SnPd₂Ti₂ (space group R3̄m) was studied in r2SCAN+D3(BJ)-ATM, where its volume per atom equals 16.5 Å³ per atom.

Within r²SCAN, InNa₅S₄ (space group P2₁/m) is found to have a volume per atom of 23.2 Å³ per atom.

Within rev-vdW-DF2, PtGeTe (space group Pca2₁) is found to have a volume per atom of 21.7 Å³ per atom.

Sn₃Y₄La₂O₂ (space group I4/mmm) was studied in r2SCAN+rVV10, where its volume per atom equals 25.5 Å³ per atom.

Zn4SeSTe2 (space group I-4) was studied in PET-MAD-S 1.6+D3(BJ) (machine-learned potential), where its volume per atom equals 24.1 Å³ per atom.

Within r²SCAN, FeMn₃Mo₂ (space group R3̄m) (remark: doubtful) is found to have a volume per atom of 12.4 Å³ per atom.

Mn3InGaAl (space group Pm) was studied in MACE-MPA-0 (machine-learned potential) (remark: doubtful: it relaxed to a cell whose proportions differ from the given one's by over 8%), where its volume per atom equals 14.8 Å³ per atom.

Measurements on In5AgSe8 (P-42m) find a volume of 27.86 Å³/atom (diffraction). In₅AgSe₈ (space group P4̄2m) was studied in r²SCAN, where its volume per atom equals 29.1 Å³ per atom.

SrBa2NSb (space group P4/mmm) was studied in vdW-DF2, where its volume per atom equals 34.0 Å³ per atom.

RuOsTe2Se2 (space group C2) was studied in PET-MAD-S 1.6 (machine-learned potential), where its volume per atom equals 21.1 Å³ per atom.

Within r2SCAN+D3(BJ), HfNb2Se6 (space group C2/m) is found to have a volume per atom of 22.9 Å³ per atom.

Within GGA-PBEsol, RhRu₄ (space group P3̄m1) is found to have a volume per atom of 13.4 Å³ per atom.

Within PET-OMat-S (machine-learned potential), Ag₂CaSe₂ (space group P3̄m1) is found to have a volume per atom of 23.6 Å³ per atom.

Within GGA-PBEsol, Pd₃Sc₂Y (space group P4/mmm) is found to have a volume per atom of 18.5 Å³ per atom.

InAg₂Zr (space group P4mm) was studied in r2SCAN+D3(BJ)-ATM, where its volume per atom equals 19.4 Å³ per atom.

CuAl2-type CuIn₂ was studied in vdW-DF, where its volume per atom equals 22.5 Å³ per atom.